Computed values

LiSrSb (P-6m2)
functional: PBEsol+D3
volume per atom: 27.5 Å^3/atom
measured: LiSrSb (Pnma): volume = 27.29 Å³/atom (diffraction)

RbCu4S3 (P4/mmm)
functional: DFT (r2SCAN)
remark: doubtful
ρ(300 K): 85.3 μΩ-cm

CsSbCl6 (R-3), +2.4% biaxial strain parallel to (0001)
functional: mBEEF
energy relative to the unstrained structure: 1.664 meV/atom
mean in-plane stress σ_∥ (positive = tensile): 0.471 GPa

Ba2HfPdO6 (Fm-3m)
functional: DFT (r2SCAN)
calculated density: 7.990 g/cm3
mean NN distance: 2.196 Å
lattice parameter along the a axis: 8.168 Å
average Hf-site bond length (6 nearest neighbors): 2.068 Å